formula & space group & case & theory & remark & result & measured \\
\hline
ScCu$_3$In$_2$O$_6$ & C2/m & - & r2SCAN meta-GGA & doubtful & harmonic average of the effective mass of holes over crystal directions 3.362 m₀ & - \\
InGa$_3$Al$_2$P$_6$ & P-4m2 & - & DFT (PBE) & - & conduction-band effective mass 0.35 m₀ & - \\
simple cubic Si & - & +1% biaxial strain in the (111) plane & DFT-LDA & - & electronic DOS in a window of about ±0.2 eV centered on the Fermi energy 0.435 states/eV per atom; mean magnitude of the group velocity on the Fermi surface 12.93 10⁵ m/s; strain energy 1.391 meV/atom; average in-plane normal stress (+ tensile, − compressive) 1.188 GPa & - \\
Fe$_{13}$Ge$_3$ & Pm-3m & - & DFT (PBE) & - & calculated band gap E$_g$ 0.00 eV & - \\
GeTaVS6 & - & sheet, +6% uniaxial strain in its plane, at right angles to a shortest lattice vector, other dimensions held & DFT (PBE) & - & strain energy 24.42 meV/atom; uniaxial stress as force per unit width (positive for tension) 3.524 N/m & - \\
KHAs$_2$O$_6$ & P2$_1$/c & +3.6% biaxial strain in the (100) plane, other dimensions held & DFT (PBE) & - & calculated minimum vertical band gap 2.573 eV & - \\
L12 Ni$_3$Ge & Pm-3m & at 8 GPa & DFT (PBE) & - & mean atomic volume 11.0 A^3/atom & - \\
PbSnI$_4$ & R-3m & +0.5% biaxial strain in the (0001) plane & HSE06 hybrid DFT & - & calculated band gap E$_g$ 2.53 eV & - \\
Ge4SSe3 & Pm & +2.4% uniaxial strain along [100] & DFT-LDA & - & calculated minimum vertical band gap 0.843 eV & - \\
Pb$_2$MnHgO$_4$ & P4/mmm & at 5 GPa & PET-OMat-S (machine-learned potential) & - & mean atomic volume 16.2 A^3/atom & - \\
SrGeTeS6 & P-31m & - & SCAN & doubtful & electronic DOS in a window of about ±0.4 eV centered on the Fermi energy 0.606 states/eV per atom & - \\
Zr$_4$SSe$_4$Te$_3$ & Pm & - & rVV10 & - & ρ 5.526 g/cm3; average nearest-neighbor distance ⟨d$_{NN}$⟩ 2.750 angstrom; cell length a 6.559 angstrom; lattice constant b 3.795 angstrom; cell parameter along the c axis 13.23 angstrom; β (conventional cell) 91.33 degrees & - \\
AlB2-type ErSi$_2$ & - & -1% uniaxial strain along [0001] & MACE-MPA-0 (machine-learned potential) & - & mean atomic volume 18.7 A^3/atom & - \\
VS$_2$ & - & 2D sheet, on the lattice of WS2 & DFT (PBE) & - & ionisation energy 5.94 eV & - \\
NbAl2 & I4/mmm & - & DFT (PBEsol) & - & ρ 5.046 g/cm3; average nearest-neighbor distance ⟨d$_{NN}$⟩ 2.732 angstrom; cell length a 3.093 angstrom; cell parameter along the c axis 10.10 angstrom; ⟨d⟩ from the Nb site to its 14 NNs 2.952 angstrom & - \\
Cu3TaAs2I2 & Imm2 & - & DFT (PBEsol) & - & ρ 6.669 g/cm3; average nearest-neighbor distance ⟨d$_{NN}$⟩ 2.483 angstrom; cell length a 6.872 angstrom; lattice constant b 8.246 angstrom; cell parameter along the c axis 13.62 angstrom & - \\
ordered Sn$_{0.5}$Si$_{0.5}$C & P3m1 & -3% uniaxial strain along [0001] & PET-MAD-S 1.6+D3(BJ) (machine-learned potential) & - & mean atomic volume 12.8 A^3/atom & - \\
Pt$_3$RuGe$_2$Si$_2$ & Pm & - & DFT (PBEsol) & - & ⟨d⟩ from the Ru site to its 10 NNs 2.644 angstrom & - \\
InAl3P4 & Pm & at 1 GPa & GLLB-SC & - & conduction-band effective mass 0.33 m₀ & - \\
calcite CaCO$_3$ & R-3c & +2.25% shear strain between [1-100] and [0001] & WC & - & strain energy 0.646 meV/atom; tangential stress 0.744 GPa & - \\
SiO2 & P1 & -1% biaxial strain in the (001) plane & non-SCC DFTB (tight binding) & - & mean atomic volume 16.0 A^3/atom & unstrained SiO2 (P1): volume = 14.74 Å³/atom (diffraction) \\
LaYRh$_6$Al$_4$ & P6/mmm & - & DFT (PBE) & doubtful & electronic DOS in a window of about ±0.4 eV centered on the Fermi energy 0.513 states/eV per atom & - \\
Mo$_2$TiNbN$_4$ & Pmmm & - & AM05 & - & frequency of the lowest Γ-point optical mode (negative values denote imaginary frequencies) -306.9 1/cm & - \\
HFeO2 & Pnma & - & TPSS & doubtful: it includes the strain energy of another functional's geometry & heat of formation -1.09 eV atom⁻¹ & HFeO2 (goethite, Pnma): formation enthalpy = -1.4484 eV/atom (298 K) \\
Nb$_3$Sn & Pm-3m & - & WC & - & electronic DOS in a window of about ±0.2 eV centered on the Fermi energy 1.006 states/eV per atom & - \\
Zr$_2$CN & Fd-3m & - & DFT-LDA & doubtful: it includes the strain energy of another functional's geometry & heat of formation -1.59 eV atom⁻¹ & - \\
Nb$_5$Pt$_3$Si$_8$ & Pm & - & r2SCAN meta-GGA & - & electronic DOS in a window of about ±0.4 eV centered on the Fermi energy 0.415 states/eV per atom & - \\
MgCdCo$_2$O$_4$ & Pm & - & PET-OMat-S (machine-learned potential) & not the ground state & mean atomic volume 13.4 A^3/atom & - \\
Sc2AlGaN4 & P-1 & P-1 order with 80% unlike pairs & PET-OMat-S (machine-learned potential) & - & heat of formation -1.23 eV atom⁻¹ & - \\
SrVBi2 & I4/mmm & - & DFT (PBEsol) & - & electronic DOS in a window of about ±0.2 eV centered on the Fermi energy 0.570 states/eV per atom; spin polarization ratio near the Fermi energy 43.07 %; Hill-averaged shear modulus G$_H$ 23.93 GPa; Hill-averaged Young's modulus 59.81 GPa; stiffness matrix element C11 74.28 GPa; stiffness matrix element C12 27.20 GPa & - \\
CaPbSn$_2$O$_6$ & P4/mmm & - & DFT (PBEsol) & doubtful & harmonic average of the effective mass of holes over crystal directions 1.716 m₀ & - \\
orthorhombic Ni$_4$B$_3$ & - & -2% biaxial strain in the (001) plane & r2SCAN meta-GGA & - & calculated band gap E$_g$ 0.00 eV & - \\